Computed values

We ran hybrid DFT (HSE06) on LiCuCl2 (R-3m, #166) (under 6 GPa) and found that its calculated band gap is 4.42 eV.
When Cd2ZnS2Se (Imm2, #44) is calculated with LDA (VWN), the calculated band gap is 0.89 eV.
When ordered Sn0.25Si0.75O2 (C2/m, #12) (+1% (010) biaxial strain) is calculated with HSE06@PBE, the calculated band gap is 5.25 eV.
We ran HSE06@PBE on alpha-cadmium sulfate and found that its calculated band gap is 4.90 eV.
When Mo4S5SeTe2 (Cm, #8) is calculated with SCAN, the calculated band gap is 0.66 eV.
We ran HSE06@PBE on SnSSe (Cm, #8) (+1.6% (001) biaxial strain) and found that its calculated band gap is 1.30 eV. In the lab, SnSSe (alloy, P-3m1) shows a band gap of 1.59 eV (nanostructure, diffuse reflectance).
We ran GW (G₀W₀@PBE) on β-H2CdO2 (-1.6% (0001) biaxial strain) and found that its calculated band gap is 3.38 eV. In the lab, H2CdO2 (P-3m1) shows a band gap of 4.45 eV (nanostructure, 40 nm, optical absorption).
We ran DFT-PBE on FePt2Pd (Pmmm, #47) and found that its calculated band gap is 0.00 eV.
We ran DFT (r2SCAN) on ZrHfO4 (P21/c) and found that its calculated band gap is 4.28 eV.
We ran hybrid DFT (HSE06) on NaBSe2 (P3m1) and found that its calculated band gap is 0.28 eV.
When niobium pentoxide (Nb2O5) (P2/m, #10) is calculated with PBE0@PBE, the calculated band gap is 4.21 eV. When Nb2O5 (P2/m) is measured, the band gap is 3.1 eV (monoclinic, powder, diffuse reflectance spectroscopy).
We ran DFT-PBEsol on TaMoNbWN4 (Pmm2, #25) and found that its calculated band gap is 0.00 eV.